Simulation summary

Within DFT (LDA), Ca2BiSbO6 (R-3, no. 148) is found to have a volume of 14 Å³/atom.

Sc5Sb4S (Immm) (-2.4% uniaxial strain along [010], other dimensions held) was studied in DFT (r2SCAN), where its mean distance to the nearest neighbour equals 2.804 Å, its shortest distance from Sb to its first shell of neighbours equals 2.834 Å and its longest distance from Sb to its first shell of neighbours equals 2.948 Å.

Within LAK, Li3AsO4 (P-43n, no. 218) is found to have a computed smallest direct gap of 5.117 eV.

Within N12, Nb3Ru4Zn (R-3m, no. 166) is found to have a volume of 15 Å³/atom.

Pb4Hg2Se5Te (P-3m1, no. 164) was studied in vdW-DF3-opt2, where its volume equals 28 Å³/atom.

Ac2NOCl (P3m1, no. 156) was studied in DFT (PBEsol), where its volume equals 23 Å³/atom.

SrSnZr2O6 (R3, no. 146) (at 16 GPa) was studied in WC, where its computed band gap equals 2.5 eV.

Sc3SnO2 (P63/mmc) was studied in hybrid DFT (HSE06) (remark: without LO-TO splitting), where its top optical phonon equals 418 cm-1.

Mg5Pd4Fe (P4/mmm) was studied in DFT (r2SCAN), where its net moment equals 0.3 μB/atom.

MgTlO6I (P312, no. 149) was studied in DFT (PBEsol) (remark: without LO-TO splitting), where its top optical phonon equals 680 cm-1.

Ba2OTe (P4/nmm, no. 129) was studied in MACE-MPA-0 (machine-learned potential), where its volume equals 33 Å³/atom. In the lab, Ba2OTe (P4/nmm) shows a volume of 31.49 Å³/atom (200 K, diffraction).

Within MS-PBEl, MoPO5 (C2/c, no. 15) (at 4 GPa) is found to have a net moment of 0.1 μB/atom.

Within PBEsol+SOC, KCoBr3 (P6_3/mmc, no. 194) (spins alternating (0001) planes) is found to have a density of states within about 0.2 eV of the Fermi level of 1.459 states/eV per atom, a largest spin moment on one atom of 2.293 μB and a largest orbital moment on one atom, in size of 0.419 μB.

Within rSCAN, InB3N4 (Cm) (remark: doubtful: it includes the strain energy of another functional's geometry) is found to have an energy of formation of -0.8 eV/atom.

Within mBEEF, VW2Pd12 (I4/m, no. 87) (remark: doubtful: it includes the strain energy of another functional's geometry) is found to have an energy of formation of -0.2 eV/atom.

Zn3Al3Si2TaO14 (P321) was studied in MACE-MPA-0 (machine-learned potential) (remark: without LO-TO splitting), where its top optical phonon equals 968 cm-1.

Na3SbO4 (P-43n, no. 218) was studied in DFT (r2SCAN), where its mean electron mass equals 0.43 m_e.

Within DFT (PBEsol), hexagonal WC (+0.75% biaxial strain in the (11-20) plane) is found to have a density of states within about 0.2 eV of the Fermi level of 0.145 states/eV per atom, an energy relative to the unstrained cell of 2.880 meV/atom and a mean in-plane stress, positive in tension of 6.731 GPa.

V2RhCo (P4/mmm, no. 123) was studied in hybrid DFT (HSE06), where its computed band gap equals 0.0 eV.

Within DFT (PBEsol), Ag2MnSiSSe3 (Cm, no. 8) is found to have a lowest optical phonon at the zone centre (negative if imaginary) of 34.54 cm⁻¹.

Mn3Pd4 (C2/m, no. 12) was studied in PBEsol+SOC (remark: not the ground state), where its net moment equals 1.9 μB/atom.

Ta2Os (P-3m1, no. 164) was studied in DFT (PBEsol), where its volume equals 16 Å³/atom.

Within DD-r2SCANH, Mg2YSbO6 (R3, no. 146) (on the lattice of Mg2YBiO6) is found to have a computed smallest direct gap of 6.524 eV.

Within MACE-MPA-0 (machine-learned potential), In7NAs6 (R3m, no. 160) (-1.6% biaxial strain in the (0001) plane) is found to have an energy relative to the unstrained cell of 4.854 meV/atom and a mean in-plane stress, positive in tension of -1.791 GPa.